DFT results

full-Heusler Co<sub>2</sub>ZrGa (Fm-3m), point defect Al<sub>Ga</sub>, 1 in 8 | GGA-PBEsol | substitution energy: -0.24 eV
AlInGa2Sb2As2 (Pm) | HSE (remark: doubtful: it includes the strain energy of another functional's geometry) | excess enthalpy over a mechanical mixture of Pm AlInGa<sub>2</sub>Sb<sub>4</sub> and Pm AlInGa<sub>2</sub>As<sub>4</sub>: 27.61 meV per atom
GeBiSbSe<sub>4</sub> (R3m) | rev-vdW-DF2 | cell parameter a: 4.061 Å | lattice parameter c: 39.15 Å
CsCl-type HfCo, (1 1 0)-oriented surface, 8.9 Å film | PET-OMat-S (machine-learned potential) | surface formation energy: 1.51 J/m2
CuSnO<sub>2</sub> (P4mm), 2D slab, 1 layer | vdW-DF-cx (remark: doubtful) | work function φ: 4.66 eV
GaB<sub>6</sub>As (C2), neutral point defect V<sub>B</sub> (site 3 of 12), 32-atom cell | r2SCAN+rVV10 | density of states within about 0.4 eV of the Fermi energy: 0.105 states/eV per atom
tetragonal perovskite PbTiO<sub>3</sub>, neutral point defect V<sub>O</sub> (1-fold site), 30-atom cell, from the pure elements | GGA-PBE | defect formation enthalpy ΔH<sub>f</sub>: 5.08 eV
Ga<sub>3</sub>TeSe<sub>2</sub>, 2D slab | HSE | calculated E<sub>g</sub>: 2.37 eV
ZrSiN<sub>2</sub>O (Cc) | MACE-MPA-0+D3(BJ) (machine-learned potential) | bulk modulus B: 119 GPa
BiSb<sub>3</sub>Te<sub>6</sub> (Cm), neutral point defect V<sub>Te</sub> (site 4 of 6), 30-atom cell | HSEsol | calculated largest energy gap near the Fermi level: 0.218 eV | calculated electronic gap between occupied and empty levels: 0.218 eV; vs observed: undoped BiSb3Te6 (alloy, R-3m): band gap 0.17 eV (FTIR absorption edge)
AgGaTe<sub>2</sub> (I-42d), (1 1 0)-oriented surface, 4.5 Å film | HSE | calculated minimum direct energy gap: 2.704 eV; vs observed: bulk AgGaTe2 (chalcopyrite, I-42d): band gap 1.32 eV (direct)
MgCuO2 (P21/m) | r2SCAN+D4 (remark: doubtful: it includes the strain energy of another functional's geometry) | formation energy from the elements: -1.84 eV per atom
CsCl-type ScAl, point defect In<sub>Al</sub>, 1 in 16 | r2SCAN+SOC | density of states within about 0.4 eV of the Fermi energy: 0.468 states/eV per atom
Al<sub>3</sub>InN<sub>4</sub> (Pm-3m), point defect Y<sub>In</sub>, 1 in 4 | GGA-PBE | cell parameter a: 4.308 Å | average nearest-neighbor distance at the 6-coordinate dopant site: 2.189 Å | per-atom volume change ΔV/V<sub>0</sub>: 1.641 %
CdZnO<sub>2</sub> (Pmn2<sub>1</sub>), (0 1 0)-oriented surface, 18.3 Å film | GGA-PBEsol | work function φ: 5.56 eV
GaAl<sub>3</sub>N<sub>4</sub> (Pm) | GGA-PBEsol | Ga–neighbour distance averaged over the 4 closest atoms: 1.941 Å
SnSi2Ge5 (P-42m) | GGA-PBE | density of states within about 0.4 eV of the Fermi energy: 0.048 states/eV per atom | excess enthalpy over a mechanical mixture of P-43m Si<sub>3</sub>Ge<sub>5</sub> and P-43m Sn<sub>3</sub>Ge<sub>5</sub>: 28.89 meV per atom
CsNbF<sub>6</sub> (R-3), (11-20)-oriented surface, 4.0 Å film | GGA-PBEsol | electron affinity: 3.70 eV
Sc<sub>8</sub>AlInN<sub>10</sub> (P4/m) | MACE-MPA-0 (machine-learned potential) | mean atomic volume: 11.3 Å3/atom
SiSn (Imm2), (0 1 0)-oriented surface, 8.4 Å film, hydrogen-capped | PBE+D3 | ionization potential: 4.03 eV
In<sub>2</sub>GaAlSb<sub>2</sub>As<sub>2</sub> (Pmm2) | PET-OMat-S (machine-learned potential) | bulk modulus B: 47 GPa
MnP-type ZrTe (Pnma), (1 0 0)-oriented surface, 7.4 Å film | GGA-PBE | density of states within about 0.2 eV of the Fermi energy: 0.675 states/eV per atom
Ga3P2As (I-4m2), (100) surface, 3.9 Å film | GGA-PBEsol | ⟨d<sub>NN</sub>⟩: 2.304 Å | extent of the slab's atomic coordinates along the surface normal: 4.317 Å | minimum distance between any two atoms: 2.273 Å
PbI<sub>2</sub> (Cmce), 2D slab, 1 layer | rev-vdW-DF2 | ⟨d<sub>NN</sub>⟩: 3.249 Å | height difference Δz between the highest and lowest atoms: 3.810 Å | cell parameter a: 4.559 Å
Co<sub>2</sub>Al<sub>5</sub> (C2/m), (0 0 1)-oriented surface, 5.9 Å film | LDA | density of states within about 0.2 eV of the Fermi energy: 0.619 states/eV per atom
NbMo<sub>3</sub>Te<sub>8</sub> (Pm) | PET-MAD-S 1.6 (machine-learned potential) (remark: doubtful: it includes the strain energy of another functional's geometry) | formation energy from the elements: -0.32 eV per atom
3R-WS<sub>2</sub> (R3m), 2D slab, 2 layers | GGA-PBEsol (remark: doubtful) | electron affinity: 3.72 eV
orthorhombic SrF<sub>2</sub> | GGA-PBEsol | cell parameter a: 6.257 Å | b lattice parameter: 3.769 Å | lattice parameter c: 7.390 Å | theoretical density: 4.787 g/cm^3 | ⟨d<sub>NN</sub>⟩: 2.451 Å | minimum distance between any two atoms: 2.422 Å; vs observed: SrF2 (fluorite, Fm-3m): density 4.277 g/cm³ (298 K, X-ray)
15R-ZnS, point defect Au<sub>Zn</sub> (site 4 of 5), 20% Au | GGA-PBEsol (remark: doubtful) | net spin magnetization integrated over the cell: 0.143 μB | largest local magnetic moment (spin contribution): 0.052 μB
Ge, (0 0 1)-oriented surface, 17.1 Å film, hydrogen-capped | GGA-PBEsol | electron affinity: 3.78 eV
Fe<sub>2</sub>CoRh (Fm-3m) | LDA | density of states within about 0.4 eV of the Fermi energy: 1.055 states/eV per atom | electron spin polarization in an energy window around E<sub>F</sub>: -52.26 % | largest local magnetic moment (spin contribution): 2.831 μB
In2SeS (R3m), sheet, 3 layers | HSE06@PBE | calculated E<sub>g</sub>: 1.54 eV